{"formula": "BaAg2As2", "sg": "I4/mmm", "xc": "PBEsol", "computed Eg [eV]": 0.0}
{"formula": "TaW intermetallic", "sg": "Cmme", "case": "biaxially strained by +0.5% in the (100) plane", "xc": "r2SCAN", "computed Eg [eV]": 0.0}
{"formula": "KTaO3", "sg": "R-3", "lab value": "KTaO3 (perovskite, Pm-3m): band gap 3.6 eV", "xc": "PBEsol", "computed Eg [eV]": 4.5}
{"formula": "PdRuFe4 intermetallic", "sg": "Cmme", "case": "biaxially strained by +2.4% in the (001) plane", "xc": "LDA", "computed Eg [eV]": 0.0}
{"formula": "Zr5SiN8", "sg": "R-3m", "xc": "HSE06@PBE", "computed Eg [eV]": 2.0}
{"formula": "Fe2Co4PbSi (iron cobalt lead silicide)", "sg": "R-3m", "xc": "PBE", "computed Eg [eV]": 0.0}
{"formula": "InAlCdO4 (indium aluminum cadmium oxide)", "sg": "R3m", "case": "in the unit cell of InAlZnO4", "xc": "PBEsol", "computed Eg [eV]": 1.4}
{"formula": "CrOBr", "case": "atomically thin sheet", "xc": "HSE06", "computed Eg [eV]": 3.0}
{"formula": "CoPb2TeO6", "sg": "Fm-3m", "xc": "revTPSS", "remark": "not the ground state", "computed Eg [eV]": 0.0}
{"formula": "Mg3Zn2O5 (magnesium zinc oxide)", "sg": "I4/mmm", "xc": "WC", "computed Eg [eV]": 2.0}
{"formula": "cubic Y2O3", "sg": "Ia-3", "case": "-3% biaxial strain in the (001) plane", "lab value": "unstrained Y2O3 (Ia-3): optical gap 5.61 eV (polycrystal, Tauc analysis of the UV absorption edge)", "xc": "HSE06@PBE", "computed Eg [eV]": 5.8}
{"formula": "Cd4S2SeTe", "sg": "R3m", "case": "+1% biaxial strain in the (0001) plane", "xc": "PW91", "remark": "doubtful: so small a gap may close between the k-points", "computed Eg [eV]": 0.1}
{"formula": "TiBrCl", "sg": "P4/nmm", "xc": "LAK", "computed Eg [eV]": 2.0}
{"formula": "VPtNi intermetallic", "sg": "Pmmm", "case": "biaxially strained by -1.5% in the (001) plane", "xc": "WC", "computed Eg [eV]": 0.0}
{"formula": "Al3GaAs4 (aluminum gallium arsenide)", "sg": "P-43m", "lab value": "Ga0.25Al0.75As (alloy, F-43m): band gap 2.0 eV (300 K, indirect, Schottky barrier photoresponse)", "xc": "HSE06", "computed Eg [eV]": 1.9}
{"formula": "GeSiO4", "sg": "Cmmm", "case": "+3% biaxial (001) strain at constant perpendicular cell length", "xc": "PBE0@PBE", "computed Eg [eV]": 5.1}
{"formula": "MoCo2Al intermetallic", "sg": "Fm-3m", "case": "uniaxial [001] strain of +3%", "xc": "r2SCAN", "computed Eg [eV]": 0.0}
{"formula": "W3Ni2Al4 intermetallic", "sg": "C222", "case": "at 5 GPa", "xc": "PBEsol", "computed Eg [eV]": 0.0}
{"formula": "WRu3 intermetallic", "sg": "P2/m", "case": "in the unit cell of WMo3", "xc": "PBEsol", "computed Eg [eV]": 0.0}
{"formula": "Rb2Cs2PCl", "sg": "R-3m", "xc": "PBE", "remark": "doubtful: the gap is so narrow that the bands may be crossed or inverted", "computed Eg [eV]": 0.0}
{"formula": "Ir3Rh intermetallic", "sg": "C2/m", "case": "+1.12% [100]/[010] shear strain", "xc": "PBEsol", "computed Eg [eV]": 0.0}
{"formula": "In4GaAlAs6 (indium gallium aluminum arsenide)", "sg": "P3m1", "xc": "PBE0", "computed Eg [eV]": 1.2}
{"formula": "W2Se3Te", "case": "sheet, +0.8% biaxial strain in its plane", "xc": "HSE06", "computed Eg [eV]": 1.8}
{"formula": "Sn4SeTe3", "sg": "P4/mmm", "xc": "HSE06", "remark": "doubtful: the step to a band edge, which was taken from another method's bands, may not hold here", "computed Eg [eV]": 0.0}